Formula  Symmetry  Case  Theory  Result  observed
zinc-blende AlAs  F-43m  -1.6% biaxial strain in the (110) plane  PBE0@PBE  calculated energy gap 2.52 eV  unstrained AlAs (F-43m): band gap = 2.16 eV (approximate)
hafnium ditelluride  -  2D sheet  PBE+D3(BJ)  work function Φ 4.75 eV  -
rutile magnesium fluoride  P4₂/mnm, tetragonal  +2% biaxial strain in the (001) plane  HSE06@PBE  calculated Eg (direct) 8.975 eV  unstrained MgF2 (P42/mnm): band gap = 12.4 eV (reflectance)
scandium gallium aluminum nitride ScGaAl₂N₄  Cm, monoclinic  +1.6% biaxial strain in the (010) plane  PBE  E_strained − E_unstrained 5.999 meV/atom; average in-plane stress (tensile positive) 5.149 GPa  -